First-principles data

* Cu2ZnSiTe2Se2 [C2, #5]: DFT-HSE06 calculated smallest direct gap 1.58 eV, calculated density 5.43 g/cm3, formation energy with respect to competing phases 19 meV atom⁻¹
* KC3O4N3 [C2/c, #15]: DFT-HSE06 calculated smallest direct gap 4.34 eV
* CoGa2O4 [Fd-3m]: r2SCANh calculated smallest direct gap 3.17 eV, calculated density 6.06 g/cm3, formation energy with respect to competing phases -45 meV atom⁻¹
* SrInGeH [P3m1, #156]: DFT-r2SCAN calculated smallest direct gap 0.91 eV
* pseudobrookite ferric titanate: r2SCAN+U calculated smallest direct gap 2.59 eV; vs observed: Fe2TiO5 (alloy, Cmcm): smallest direct gap = 2.16 eV (diffuse reflectance)
* double perovskite Ba2ZnMoO6: DFT-HSE06 calculated smallest direct gap 3.67 eV, calculated band gap with SOC 3.62 eV
* SrPbS2 [R-3m, #166]: DFT-HSE06 calculated smallest direct gap 2.46 eV, calculated band gap with SOC 2.05 eV
* LiBiS2 [R-3m, #166]: DFT-HSE06 calculated smallest direct gap 2.02 eV, calculated band gap with SOC 1.28 eV
* Sr3Ga2O6 [P21]: DFT-HSE06 calculated smallest direct gap 4.14 eV, calculated band gap with SOC 4.12 eV
* barium bromate (Ba(BrO3)2) [Fdd2, #43]: DFT-HSE06 calculated smallest direct gap 6.21 eV
* CaGa2Se4 [P-3m1]: DFT-HSE06 calculated smallest direct gap 0.82 eV
* aluminum antimonide (AlSb) [F-43m, #216]: HSEsol calculated smallest direct gap 2.36 eV, calculated band gap with SOC 1.45 eV, calculated density 4.29 g/cm3, formation energy with respect to competing phases -262 meV atom⁻¹; vs observed: smallest direct gap = 2.3 eV (zincblende, 0 K, at zone centre), band gap = 1.6 eV (300 K), density = 4.22 g/cm³ (zincblende)
* K2GeTeO6 [R3, #146]: DFT-HSE06 calculated smallest direct gap 5.03 eV, calculated band gap with SOC 4.87 eV, calculated density 4.35 g/cm3, formation energy with respect to competing phases 7 meV atom⁻¹
* SnGe3O8 [Immm]: DFT-HSE06 calculated smallest direct gap 3.37 eV, calculated density 6.45 g/cm3, formation energy with respect to competing phases 42 meV atom⁻¹
* Cu2HgSnSe2S2 [C2, #5]: DFT-HSE06 calculated smallest direct gap 0.59 eV, calculated band gap with SOC 0.56 eV, calculated density 5.98 g/cm3, formation energy with respect to competing phases 4 meV atom⁻¹
* Tl2PbMo2O8 [R-3m, #166]: DFT-HSE06 calculated smallest direct gap 4.31 eV
* Na6Si2Se7 [C2/c, #15]: DFT-HSE06 calculated smallest direct gap 3.35 eV, calculated band gap with SOC 3.30 eV
* AgCuCdSiTe4 [I-4, #82]: DFT-HSE06 calculated smallest direct gap 1.47 eV, calculated band gap with SOC 1.25 eV
* Tm2TeS2 [Immm, #71]: DFT-HSE06 (remark: 4f levels left out) calculated smallest direct gap 2.82 eV
* orthorhombic perovskite scandium chromite: r2SCANh calculated smallest direct gap 3.82 eV, calculated density 4.87 g/cm3, formation energy with respect to competing phases 22 meV atom⁻¹
* Mg2HgZnSe4 [I-42m, #121]: DFT-HSE06 calculated smallest direct gap 2.09 eV, calculated band gap with SOC 1.96 eV, calculated density 5.00 g/cm3, formation energy with respect to competing phases 11 meV atom⁻¹
* double perovskite Sr2CaMoO6: DFT-HSE06 calculated smallest direct gap 3.92 eV, calculated band gap with SOC 3.87 eV, calculated density 4.92 g/cm3, formation energy with respect to competing phases -14 meV atom⁻¹; vs observed: optical gap = 2.7 eV (at room temperature, from the onset of optical absorption)
* Hg3BeTe4 [P-43m, #215]: DFT-HSE06 calculated smallest direct gap 0.85 eV, calculated band gap with SOC 0.56 eV
* BaMg2O3 [Cmc21, #36]: DFT-HSE06 calculated smallest direct gap 5.14 eV, calculated band gap with SOC 5.04 eV, calculated density 4.30 g/cm3, formation energy with respect to competing phases 76 meV atom⁻¹
* Cu2MnSnTe4 [I-42m, #121]: r2SCAN+rVV10 calculated smallest direct gap 0.27 eV
* BeAl2Te4 [I-4]: DFT-HSE06 calculated smallest direct gap 2.49 eV, calculated band gap with SOC 2.17 eV, calculated density 4.70 g/cm3, formation energy with respect to competing phases 11 meV atom⁻¹
* Cd4Te3O11(TeO3) [P-1, #2]: DFT-HSE06 calculated smallest direct gap 3.73 eV, calculated band gap with SOC 3.72 eV, calculated density 6.56 g/cm3, formation energy with respect to competing phases 8 meV atom⁻¹
* Cs3Sb2Cl9 [Pnma]: DFT-HSE06 calculated smallest direct gap 2.98 eV; vs observed: optical gap = 2.86 eV (orthorhombic beta phase, UV-vis absorption)
* MgPdF6 [R-3, #148]: DFT-HSE06 calculated smallest direct gap 4.27 eV
* AgIn2AsSe2 [I-4m2, #119]: DFT-HSE06 calculated smallest direct gap 0.51 eV, calculated band gap with SOC 0.42 eV
* Rb4In2Te5 [P-1]: DFT-HSE06 calculated smallest direct gap 2.20 eV
* Li4Ni3Fe3W2O16 [Cm]: r2SCAN+U calculated smallest direct gap 0.68 eV